Computed values

BiAgLi2 (space group Cmcm) by DFT (PBE) -> bulk elastic modulus 30 GPa
4H-Si (space group P63/mmc) by DFT (PBEsol) -> bulk elastic modulus 94 GPa [measured: Si (Fd-3m): bulk modulus 98.8 GPa (isothermal)]
GeBi2S4 (space group R-3m) by DFT (LDA) (remark: doubtful: it relaxed to a cell whose proportions differ from the given one's by over 8%) -> bulk elastic modulus 58 GPa
monoclinic zirconia by DFT (PBEsol) -> bulk elastic modulus 182 GPa [measured: bulk modulus 159 GPa (powder, 298 K, synchrotron X-ray diffraction under hydrostatic pressure)]
Fe3MnCe4Si4 (space group P-4m2) by PET-OMat-S (machine-learned potential) -> bulk elastic modulus 80 GPa
CoMg2CdO4 (space group Pm) by PET-OMat-S (machine-learned potential) -> bulk elastic modulus 109 GPa
zirconium carbide (space group P63/mmc) by PET-OMat-S (machine-learned potential) -> bulk elastic modulus 168 GPa [measured: ZrC (Fm-3m): bulk modulus 206 GPa (298 K)]
ZrSi5N8 (space group F-43m) by GFN1-xTB (tight binding) -> bulk elastic modulus 215 GPa
Al4PAs3 (space group P3m1) by DFT (LDA) -> bulk elastic modulus 78 GPa
Cd4S3Te (space group P3m1) by DFT (PBEsol) -> bulk elastic modulus 54 GPa
Sn2Mo (space group P6222), at the lattice parameters of MoPb2 by DFT (r2SCAN) -> bulk elastic modulus 67 GPa
ZnHgSTe (space group P3m1) by revPBE -> bulk elastic modulus 44 GPa